Within SevenNet-l3i5 (machine-learned potential), Ta3Ti2CN4 [P3m1] is found to have a bulk modulus of 280 GPa. Ba3MgCd2O6 [C2] was studied in MACE-MPA-0+D3(BJ) (machine-learned potential), where its bulk modulus equals 71 GPa. LiPbBr3 [P21/m] was studied in PBEsol, where its bulk modulus equals 10 GPa. Within PBEsol, YRu2SiP [I4mm] is found to have a bulk modulus of 178 GPa. Ga3BN2P2 [P-4m2] was studied in PBEsol, where its bulk modulus equals 146 GPa. CaIrCuZn [R3m] was studied in r2SCAN, where its bulk modulus equals 73 GPa. Y2NS [P63/mmc] was studied in PET-OMat-S (machine-learned potential), where its bulk modulus equals 114 GPa. In2Ga2AlSb5 [R3m] was studied in PET-OMat-S (machine-learned potential), where its bulk modulus equals 42 GPa. Zn4Ag3 [I4/mmm] was studied in PET-OMat-S (machine-learned potential), where its bulk modulus equals 81 GPa. Within PBEsol, BaMgAu2 [R-3m] is found to have a bulk modulus of 48 GPa. Within PET-OMat-S (machine-learned potential), Y2PtP [Amm2] is found to have a bulk modulus of 99 GPa. Within PBEsol, NbAu6Ga [P4/mmm] is found to have a bulk modulus of 163 GPa. pyrite-type SnN2 was studied in PBEsol, where its bulk modulus equals 195 GPa. When it is measured, the bulk modulus is 219 GPa. YInS2 [R-3m] was studied in PBEsol, where its bulk modulus equals 48 GPa. Within MACE-MPA-0 (machine-learned potential), Cu4P [I4/m] is found to have a bulk modulus of 129 GPa. AgHg2Ga [R3m] was studied in PBEsol, where its bulk modulus equals 68 GPa.